DFT results

Q: What does r2SCAN give for ScTiSn (space group P4/nmm)?
A: The volume is 21.6 Å³/atom.

Task: estimate the r2SCAN+rVV10 result for CaB2C2 (space group I4/mcm).
Answer: volume 10.5 Å³/atom

Task: estimate the r2SCAN result for RuCu2Zn5 (space group I4/mmm).
Answer: volume 13.1 Å³/atom

Task: estimate the r2SCAN+U result for NbVO4 (space group C2/m).
Answer: volume 12.9 Å³/atom

Task: estimate the r2SCAN result for Ca5Ni2P (space group I4/mcm).
Answer: volume 24.5 Å³/atom

Task: estimate the r2SCAN result for Ti4NbC4 (space group C2/m).
Answer: volume 11.6 Å³/atom

Task: estimate the r2SCAN result for CsNbN2 (space group Fd-3m).
Answer: volume 22.0 Å³/atom

Experimentally, CuGeO3 (Pmma) has a volume of 11.98 Å³/atom (diffraction).
Task: estimate the r2SCAN+U result for CuGeO3 (space group R-3).
Answer: volume 17.1 Å³/atom

Q: What does r2SCAN give for HfCu6Al6 (space group Immm)?
A: The volume is 13.7 Å³/atom.

Task: estimate the r2SCAN result for Zr2PbN (space group P63/mmc).
Answer: volume 17.9 Å³/atom

Task: estimate the r2SCANh result for Ca6SnO8 (space group Fm-3m).
Answer: volume 14.3 Å³/atom

Q: What does r2SCAN give for Sr3Pt4As4 (space group Immm)?
A: The volume is 21.8 Å³/atom.

Q: What does HSE06+D3 give for BiAsTe3 (space group R3m)?
A: The volume is 29.0 Å³/atom.

Q: What does r2SCAN+rVV10 give for Pr3BiTe2 (space group Cmmm)?
A: The volume is 33.2 Å³/atom.

Q: What does vdW-DF3-opt2 give for 1T-ZrSe2 (space group P-3m1)?
A: The volume is 24.9 Å³/atom.

Q: What does r2SCAN give for Cd3TeO6 (space group R-3)?
A: The volume is 13.5 Å³/atom.